UV2O8 (Pnma): calculated and measured properties

Density. In the lab it is 4.43 g/cm³ (orthorhombic, experimental density). Calculations give 4.21 g/cm³ with r²SCAN and 4.82 g/cm³ with r²SCAN+rVV10.

Volume. In the lab it is 15.90 Å³/atom (diffraction). Calculations give 16.76 Å³/atom with r²SCAN and 14.66 Å³/atom with r²SCAN+rVV10.